First-principles data

In experiments on Mg2Ge (Fm-3m) at ambient pressure, the Debye temperature is 363 K (300 K). DFT (PBE) predicts that antifluorite Mg2Ge (space group Fm-3m) (external pressure of 3 GPa) has a speed of sound (longitudinal, polycrystalline) of 6.277 km s⁻¹, a shear sound speed (polycrystalline) of 3.862 km s⁻¹ and a Debye temperature (elastic) of 461.1 K. PET-OMAD-S (machine-learned potential) gives cubic ScCu2In (space group Fm-3m) (at the lattice parameters of TiCu2In) a speed of sound (longitudinal, polycrystalline) of 5.241 km s⁻¹, a shear sound speed (polycrystalline) of 2.724 km s⁻¹ and a Debye temperature (elastic) of 371.1 K. In experiments on NaCl (Fm-3m) at ambient pressure, the longitudinal speed of sound is 4780 m/s and the Debye temperature is 281 K (298 K, calorimetric, room temperature fit). In experiments on NaCl (halite, Fm-3m) at ambient pressure, the transverse speed of sound is 2630 m/s, or 2.63 km/s. PET-OMAD-S (machine-learned potential) gives halite (NaCl) (external pressure of 6 GPa) a speed of sound (longitudinal, polycrystalline) of 5.635 km s⁻¹, a shear sound speed (polycrystalline) of 2.930 km s⁻¹ and a Debye temperature (elastic) of 367.3 K. DFT (PBEsol) predicts that rock-salt CaSe (space group Fm-3m) (-1.2% biaxial strain in the (001) plane) has a speed of sound (longitudinal, polycrystalline) of 5.137 km s⁻¹, a shear sound speed (polycrystalline) of 3.022 km s⁻¹ and a Debye temperature (elastic) of 342.6 K. In experiments on ZnSe (F-43m) at ambient pressure, the longitudinal speed of sound is 4.37 km/s, the transverse speed of sound is 2.46 km/s and the Debye temperature is 278.5 K (from elastic constants, ultrasonic elastic constants at low temperature). PET-OMAD-S (machine-learned potential) gives sphalerite ZnSe (external pressure of 3 GPa) a speed of sound (longitudinal, polycrystalline) of 4.484 km s⁻¹, a shear sound speed (polycrystalline) of 2.227 km s⁻¹ and a Debye temperature (elastic) of 267.9 K. In the lab, BP (F-43m) shows a Debye temperature of 985 K. DFT (PBE) gives zinc blende BP a speed of sound (longitudinal, polycrystalline) of 11.32 km s⁻¹, a shear sound speed (polycrystalline) of 7.419 km s⁻¹ and a Debye temperature (elastic) of 1065 K. DFT (PBEsol) gives cubic GaB3P4 (space group P-43m) a speed of sound (longitudinal, polycrystalline) of 9.120 km s⁻¹, a shear sound speed (polycrystalline) of 5.687 km s⁻¹ and a Debye temperature (elastic) of 783.5 K. PET-OMAD-S (machine-learned potential) predicts that L12 Pt3Sn (space group Pm-3m) (external pressure of 3 GPa) has a speed of sound (longitudinal, polycrystalline) of 4.042 km s⁻¹, a shear sound speed (polycrystalline) of 1.878 km s⁻¹ and a Debye temperature (elastic) of 250.8 K. PET-OMAD-S (machine-learned potential) predicts that B1 LaP has a speed of sound (longitudinal, polycrystalline) of 4.248 km s⁻¹, a shear sound speed (polycrystalline) of 1.961 km s⁻¹ and a Debye temperature (elastic) of 219.4 K. When Mo (Im-3m) is measured, the longitudinal speed of sound is 6.29 km/s (293 K), the transverse speed of sound is 3497 m/s (bcc, polycrystal) and the Debye temperature is 380 K (approximate value). PET-OMAD-S (machine-learned potential) predicts that Mo (space group Im-3m) has a speed of sound (longitudinal, polycrystalline) of 6.060 km s⁻¹, a shear sound speed (polycrystalline) of 2.981 km s⁻¹ and a Debye temperature (elastic) of 401.1 K. DFT-LDA gives Y4SeS3 (space group Pm-3m) a speed of sound (longitudinal, polycrystalline) of 5.584 km s⁻¹, a shear sound speed (polycrystalline) of 2.922 km s⁻¹ and a Debye temperature (elastic) of 355.1 K. In experiments on Ba (Im-3m) at ambient pressure, the transverse speed of sound is 1.28 km/s. In experiments on Ba (bcc, Im-3m) at ambient pressure, the longitudinal speed of sound is 2080 m/s, or 2.08 km/s (293 K) and the Debye temperature is 110 K. PET-OMAD-S (machine-learned potential) predicts that bcc Ba (external pressure of 1.5 GPa) has a speed of sound (longitudinal, polycrystalline) of 1.837 km s⁻¹, a shear sound speed (polycrystalline) of 0.580 km s⁻¹ and a Debye temperature (elastic) of 53.36 K. As measured, Ti3Sb (Pm-3n) has a Debye temperature of 251 K (polycrystal, calorimetric, T³ term of the low-temperature heat capacity). PET-OMAD-S (machine-learned potential) predicts that cubic Ti3Sb (space group Pm-3n) has a speed of sound (longitudinal, polycrystalline) of 4.963 km s⁻¹, a shear sound speed (polycrystalline) of 2.364 km s⁻¹ and a Debye temperature (elastic) of 307.3 K. DFT (PBEsol) predicts that K2Te (space group Fm-3m) (-2% biaxial strain in the (001) plane) has a speed of sound (longitudinal, polycrystalline) of 3.091 km s⁻¹, a shear sound speed (polycrystalline) of 1.621 km s⁻¹ and a Debye temperature (elastic) of 154.2 K. DFT (PBEsol) gives cubic Au4BiPb (space group F-43m) a speed of sound (longitudinal, polycrystalline) of 3.023 km s⁻¹, a shear sound speed (polycrystalline) of 1.210 km s⁻¹ and a Debye temperature (elastic) of 148.0 K. In experiments on unstrained ZnO (P63mc), the longitudinal speed of sound is 6350 m/s. In experiments on unstrained ZnO (wurtzite, P63mc), the transverse speed of sound is 2945 m/s and the Debye temperature is 416 K (extrapolated to 0 K). DFT (PBEsol) predicts that cubic ZnO (space group F-43m) (+2% isotropic strain within the (111) plane) has a speed of sound (longitudinal, polycrystalline) of 5.773 km s⁻¹, a shear sound speed (polycrystalline) of 2.717 km s⁻¹ and a Debye temperature (elastic) of 397.2 K. Experimentally, PtAs2 (Pa-3) has a Debye temperature of 325 K (approximate). PET-OMAD-S (machine-learned potential) gives PtAs2 (space group Pa-3) a speed of sound (longitudinal, polycrystalline) of 4.797 km s⁻¹, a shear sound speed (polycrystalline) of 2.688 km s⁻¹ and a Debye temperature (elastic) of 340.3 K. PET-OMAD-S (machine-learned potential) gives Cu3Au-type HfIr3 a speed of sound (longitudinal, polycrystalline) of 4.780 km s⁻¹, a shear sound speed (polycrystalline) of 2.699 km s⁻¹ and a Debye temperature (elastic) of 361.8 K. DFT (PBEsol) gives tetragonal Sr2MoWO8 (space group I-4) a speed of sound (longitudinal, polycrystalline) of 4.555 km s⁻¹, a shear sound speed (polycrystalline) of 2.430 km s⁻¹ and a Debye temperature (elastic) of 331.8 K. DFT (PBEsol) predicts that ZrTi3N4 (space group Pm-3m) has a speed of sound (longitudinal, polycrystalline) of 9.395 km s⁻¹, a shear sound speed (polycrystalline) of 5.527 km s⁻¹ and a Debye temperature (elastic) of 845.1 K. DFT (PBEsol) predicts that antifluorite Na2S (-2% isotropic strain within the (001) plane) has a speed of sound (longitudinal, polycrystalline) of 5.496 km s⁻¹, a shear sound speed (polycrystalline) of 3.120 km s⁻¹ and a Debye temperature (elastic) of 367.4 K. PET-OMAD-S (machine-learned potential) gives cubic PdAs2 (space group Pa-3) a speed of sound (longitudinal, polycrystalline) of 4.934 km s⁻¹, a shear sound speed (polycrystalline) of 2.638 km s⁻¹ and a Debye temperature (elastic) of 335.1 K. PET-OMAD-S (machine-learned potential) predicts that B20 PtAl (space group P213) (external pressure of 7.5 GPa) has a speed of sound (longitudinal, polycrystalline) of 4.992 km s⁻¹, a shear sound speed (polycrystalline) of 2.493 km s⁻¹ and a Debye temperature (elastic) of 346.5 K. DFT (PBEsol) predicts that rhombohedral ZnGeN2 (space group R-3m) (+2.4% isotropic strain within the (0001) plane) has a speed of sound (longitudinal, polycrystalline) of 6.442 km s⁻¹, a shear sound speed (polycrystalline) of 3.425 km s⁻¹ and a Debye temperature (elastic) of 531.8 K. PET-OMAD-S (machine-learned potential) predicts that half-Heusler LiInGe (space group F-43m) has a speed of sound (longitudinal, polycrystalline) of 4.092 km s⁻¹, a shear sound speed (polycrystalline) of 2.437 km s⁻¹ and a Debye temperature (elastic) of 292.3 K. PET-OMAD-S (machine-learned potential) gives Cr3Si-type Ti3Hg a speed of sound (longitudinal, polycrystalline) of 5.095 km s⁻¹, a shear sound speed (polycrystalline) of 2.929 km s⁻¹ and a Debye temperature (elastic) of 378.5 K. DFT (PBEsol) predicts that tetragonal InAl2BN4 (space group P-42m) ([001] axis strained uniaxially by +2%) has a speed of sound (longitudinal, polycrystalline) of 8.680 km s⁻¹, a shear sound speed (polycrystalline) of 4.935 km s⁻¹ and a Debye temperature (elastic) of 751.1 K. DFT (PBEsol) predicts that rhombohedral Y2MgB6 (space group R-3m) has a speed of sound (longitudinal, polycrystalline) of 8.832 km s⁻¹, a shear sound speed (polycrystalline) of 5.548 km s⁻¹ and a Debye temperature (elastic) of 814.3 K. DFT (PBEsol) predicts that half-Heusler LuPtSb (space group F-43m) has a speed of sound (longitudinal, polycrystalline) of 3.946 km s⁻¹, a shear sound speed (polycrystalline) of 2.128 km s⁻¹ and a Debye temperature (elastic) of 250.9 K. PET-OMAD-S (machine-learned potential) gives cubic YPb3 (space group Pm-3m) a speed of sound (longitudinal, polycrystalline) of 2.475 km s⁻¹, a shear sound speed (polycrystalline) of 0.907 km s⁻¹ and a Debye temperature (elastic) of 101.2 K. PET-OMAD-S (machine-learned potential) gives cubic RuAl (space group P213) a speed of sound (longitudinal, polycrystalline) of 6.169 km s⁻¹, a shear sound speed (polycrystalline) of 3.146 km s⁻¹ and a Debye temperature (elastic) of 438.9 K. DFT (PBEsol) gives tetragonal Ti2CN (space group P4/mmm) a speed of sound (longitudinal, polycrystalline) of 10.38 km s⁻¹, a shear sound speed (polycrystalline) of 6.334 km s⁻¹ and a Debye temperature (elastic) of 981.0 K.